{"compound": "La5P4S", "space_group": "Immm", "method": "PET-OMat-S (machine-learned potential)", "remark": "without LO-TO splitting", "maximum zone-center phonon frequency (no LO-TO splitting) [1/cm]": 258}
{"compound": "LaNaO6Sn2", "space_group": "P4/mmm", "method": "MACE-MPA-0 (machine-learned potential)", "remark": "without LO-TO splitting", "maximum zone-center phonon frequency (no LO-TO splitting) [1/cm]": 732}
{"compound": "LaRhIn4Si2", "space_group": "P4/mmm", "method": "DFT (PBEsol)", "remark": "without LO-TO splitting", "maximum zone-center phonon frequency (no LO-TO splitting) [1/cm]": 480}
{"compound": "MgPd2Zr", "space_group": "P63/mmc", "method": "DFT (PBEsol)", "remark": "without LO-TO splitting", "maximum zone-center phonon frequency (no LO-TO splitting) [1/cm]": 322}
{"compound": "CO2", "space_group": "Pnma", "system": "at 4 GPa", "method": "rVV10", "remark": "without LO-TO splitting", "maximum zone-center phonon frequency (no LO-TO splitting) [1/cm]": 2339, "lab value": "CO2 (alpha-CO2 (cubic), Pa-3): highest zone-centre phonon = 2344 cm⁻¹ (film, 65 K, infrared transmission spectroscopy)"}
{"compound": "Cd3MnPt4", "space_group": "Pmmm", "method": "DFT (PBEsol)", "remark": "without LO-TO splitting", "maximum zone-center phonon frequency (no LO-TO splitting) [1/cm]": 210}
{"compound": "Mo2NbRh2W", "space_group": "Imm2", "method": "SevenNet-l3i5 (machine-learned potential)", "remark": "without LO-TO splitting", "maximum zone-center phonon frequency (no LO-TO splitting) [1/cm]": 338}
{"compound": "rock-salt LuBi", "space_group": "Fm-3m", "system": "-0.5% uniaxial strain along [001]", "method": "PET-OMAD-S (machine-learned potential)", "remark": "without LO-TO splitting", "maximum zone-center phonon frequency (no LO-TO splitting) [1/cm]": 103}
{"compound": "C10Br8N2", "space_group": "P21/c", "method": "rVV10", "remark": "without LO-TO splitting", "maximum zone-center phonon frequency (no LO-TO splitting) [1/cm]": 2077}
{"compound": "Lu2TeS", "space_group": "R-3m", "method": "PET-OMat-S (machine-learned potential)", "remark": "without LO-TO splitting", "maximum zone-center phonon frequency (no LO-TO splitting) [1/cm]": 305}
{"compound": "C18H8N4O2", "space_group": "P21/c", "system": "at 1 GPa", "method": "rVV10", "remark": "without LO-TO splitting", "maximum zone-center phonon frequency (no LO-TO splitting) [1/cm]": 3144}
{"compound": "In2Ta3Zr3", "space_group": "I4mm", "method": "MACE-MPA-0 (machine-learned potential)", "remark": "without LO-TO splitting", "maximum zone-center phonon frequency (no LO-TO splitting) [1/cm]": 158}
{"compound": "Bi2Cs2SSc2", "space_group": "I4/mmm", "method": "rVV10", "remark": "without LO-TO splitting", "maximum zone-center phonon frequency (no LO-TO splitting) [1/cm]": 363}
{"compound": "tetragonal CHN", "system": "at 2 GPa", "method": "HSE06+D3", "remark": "without LO-TO splitting", "maximum zone-center phonon frequency (no LO-TO splitting) [1/cm]": 3197}
{"compound": "AgCd2InS4", "space_group": "I-42m", "method": "r2SCAN meta-GGA", "remark": "without LO-TO splitting", "maximum zone-center phonon frequency (no LO-TO splitting) [1/cm]": 313}
{"compound": "LaPt4Si", "space_group": "Cmmm", "method": "DFT (PBEsol)", "remark": "without LO-TO splitting", "maximum zone-center phonon frequency (no LO-TO splitting) [1/cm]": 289}
{"compound": "CsAgF4", "space_group": "P4/mmm", "method": "DFT-LDA", "remark": "without LO-TO splitting", "maximum zone-center phonon frequency (no LO-TO splitting) [1/cm]": 575}
{"compound": "CdMg2SnTe4", "space_group": "C2/m", "method": "r2SCAN meta-GGA", "remark": "without LO-TO splitting", "maximum zone-center phonon frequency (no LO-TO splitting) [1/cm]": 208}
{"compound": "SSe7Sn3Ti", "space_group": "Cm", "method": "rVV10", "remark": "without LO-TO splitting", "maximum zone-center phonon frequency (no LO-TO splitting) [1/cm]": 315}
{"compound": "As3RbZn4", "space_group": "P4/mmm", "method": "DFT (PBEsol)", "remark": "without LO-TO splitting", "maximum zone-center phonon frequency (no LO-TO splitting) [1/cm]": 226}
{"compound": "Cu6Ir", "space_group": "R-3m", "method": "SevenNet-l3i5 (machine-learned potential)", "remark": "without LO-TO splitting", "maximum zone-center phonon frequency (no LO-TO splitting) [1/cm]": 274}
{"compound": "Co4Sc2TiZr", "space_group": "P4/mmm", "method": "DFT (PBEsol)", "remark": "without LO-TO splitting", "maximum zone-center phonon frequency (no LO-TO splitting) [1/cm]": 308}
{"compound": "CdMgO4Zn2", "space_group": "I-42m", "method": "MACE-MPA-0 (machine-learned potential)", "remark": "without LO-TO splitting", "maximum zone-center phonon frequency (no LO-TO splitting) [1/cm]": 499}
{"compound": "As2HfSb2Zr3", "space_group": "P3m1", "method": "HSE06 hybrid DFT", "remark": "without LO-TO splitting", "maximum zone-center phonon frequency (no LO-TO splitting) [1/cm]": 267}